revPBE run on γ-nickel finished: density of states within about 0.4 eV of the Fermi level = 1.470 states/eV per atom, spin polarisation near the Fermi level = -67.93 %, largest spin moment on one atom = 0.671 μB; vs measured: ordered moment 0.6 μB (for Ni, reduced to saturation at 0 K)
revPBE+D3(BJ) run on Mg-Cu compound Mg₃Cu₅ (C222), neutral V_Cu defect (site 2 of 4), 32-atom cell finished: density of states within about 0.4 eV of the Fermi level = 0.291 states/eV per atom
r²SCAN+D3(BJ) run on W3MoSi8 (P2/m) (remark: doubtful: the average over energy may be far from the value at the Fermi level itself, and can even change the other way) finished: density of states within about 0.4 eV of the Fermi level = 0.090 states/eV per atom
PBE run on ZrVC₂ (zirconium vanadium carbide) (P4/mmm), B_C defect (next to 4 V and 2 Zr), 1 in 16 finished: density of states within about 0.4 eV of the Fermi level = 0.414 states/eV per atom
r2SCAN run on ordered LiMg₀.₇₅Hg₀.₂₅ (Im3̄m) finished: density of states within about 0.4 eV of the Fermi level = 0.364 states/eV per atom, energy of mixing from LiHg and LiMg in the Pm-3m structure = -1.039 meV/atom
PBEsol run on theta-tantalum nitride (P6̄m2), O_N defect, 12.5% O finished: density of states within about 0.4 eV of the Fermi level = 0.174 states/eV per atom
r²SCAN+rVV10 run on ordered Hf₀.₄Zr₀.₂Ti₀.₄N (Imm2) finished: density of states within about 0.4 eV of the Fermi level = 0.363 states/eV per atom
PBE+D3(BJ) run on ordered W₀.₅Mo₀.₅Te₂ (Pmn2₁) finished: density of states within about 0.4 eV of the Fermi level = 0.334 states/eV per atom
r²SCAN+rVV10 run on alpha′-Ag3In (Pm-3m), Ge substituting for In, 1 in 8 (remark: doubtful) finished: density of states within about 0.4 eV of the Fermi level = 0.314 states/eV per atom
PBEsol run on TaNbN (tantalum niobium nitride) (P31m) finished: density of states within about 0.4 eV of the Fermi level = 0.388 states/eV per atom
PBE run on fcc technetium finished: density of states within about 0.4 eV of the Fermi level = 1.079 states/eV per atom, Drude plasma energy (mean over directions) = 10.68 eV, resistivity times mean free path, ρλ (mean over directions) = 3.413 10⁻¹⁶ Ω m²
PBE run on Ta₃GeO₈ (I4̄2m) (remark: doubtful) finished: density of states within about 0.4 eV of the Fermi level = 0.331 states/eV per atom
PBEsol run on TaMoCN (P6̄m2), neutral Mo_Ta defect (next to 6 N), 32-atom cell finished: density of states within about 0.4 eV of the Fermi level = 0.408 states/eV per atom
PBEsol run on Ag-Pt-Au compound AgPt₃Au₂ (C2), Li_Pt defect (site 2 of 3), 16.7% Li finished: density of states within about 0.4 eV of the Fermi level = 0.635 states/eV per atom
PBEsol run on hexagonal close-packed platinum (remark: doubtful) finished: density of states within about 0.4 eV of the Fermi level = 1.565 states/eV per atom
r²SCAN+SOC run on ordered HfVGe₀.₅Si₀.₅ (P4mm) finished: density of states within about 0.4 eV of the Fermi level = 0.423 states/eV per atom
LDA (VWN) run on Fe-Ni compound Fe₅Ni₃ (C222), under +2% of biaxial strain in the (001) plane ({110} on the underlying cubic axes) finished: density of states within about 0.4 eV of the Fermi level = 1.249 states/eV per atom, spin polarisation near the Fermi level = -25.15 %, largest spin moment on one atom = 2.535 μB
PW91 run on ordered Zr₀.₅Ti₀.₅Si₂ (Amm2) finished: density of states within about 0.4 eV of the Fermi level = 0.272 states/eV per atom
PBE run on HgGeSb₂ (R3m) finished: density of states within about 0.4 eV of the Fermi level = 0.346 states/eV per atom
LDA run on W2TaMoGe2Si6 (I4mm) finished: density of states within about 0.4 eV of the Fermi level = 0.253 states/eV per atom
PBEsol run on Zr₂CSn MAX phase finished: density of states within about 0.4 eV of the Fermi level = 0.368 states/eV per atom
PBE run on ZrN (P63/mmc), neutral O interstitial, 36-atom cell finished: density of states within about 0.4 eV of the Fermi level = 0.269 states/eV per atom
PBE run on δ-Pd₂Al₃ (P3̄m1), Ni_Pd defect, 1 in 12 finished: density of states within about 0.4 eV of the Fermi level = 0.252 states/eV per atom
vdW-DF-cx run on vacancy-ordered double perovskite Rb₂WCl₆ (remark: doubtful: the average over energy may be far from the value at the Fermi level itself, and can even change the other way) finished: density of states within about 0.4 eV of the Fermi level = 0.774 states/eV per atom
MS2 run on HfTi₂N₃ (hafnium titanium nitride) (P3̄m1), W_Hf defect, 1 in 4 finished: density of states within about 0.4 eV of the Fermi level = 0.393 states/eV per atom
LDA run on InSbSe₃, neutral Sb_In defect in a sheet, 20-atom cell finished: density of states within about 0.4 eV of the Fermi level = 0.127 states/eV per atom
r2SCAN run on Fe-Co-Ni compound Fe₂Co₃Ni₃ (Pmmm), Pt_Co defect (next to 2 Co, 4 Fe and 6 Ni), 8.33% Pt (remark: doubtful: the average over energy may be far from the value at the Fermi level itself, and can even change the other way) finished: density of states within about 0.4 eV of the Fermi level = 0.640 states/eV per atom
rev-vdW-DF2 run on lithium aluminide (I4₁/amd), Au_Li defect, under -0.75% of biaxial strain in the (001) plane, 1 in 16 finished: density of states within about 0.4 eV of the Fermi level = 0.171 states/eV per atom
r2SCAN run on W-Mo compound WMo₂ (P3̄m1) finished: density of states within about 0.4 eV of the Fermi level = 0.544 states/eV per atom
r2SCAN run on C54 TiSi2 (Fddd), neutral Ti vacancy, 36-atom cell finished: density of states within about 0.4 eV of the Fermi level = 0.378 states/eV per atom
PBEsol run on cubic Laves phase Mg₂La finished: density of states within about 0.4 eV of the Fermi level = 0.999 states/eV per atom
r2SCAN run on Zr₃NbMo₂N₆ (zirconium niobium molybdenum nitride) (Cm) finished: density of states within about 0.4 eV of the Fermi level = 0.231 states/eV per atom